[PBEsol+D3] beryllium bromide in Ibam, orthorhombic: volume = 25.1 Å³ per atom; vs lab value: volume = 26.77 Å³/atom (diffraction)
[PBE+D3(BJ)] NdLaBr₄ in C2/m, monoclinic: volume = 28.5 Å³ per atom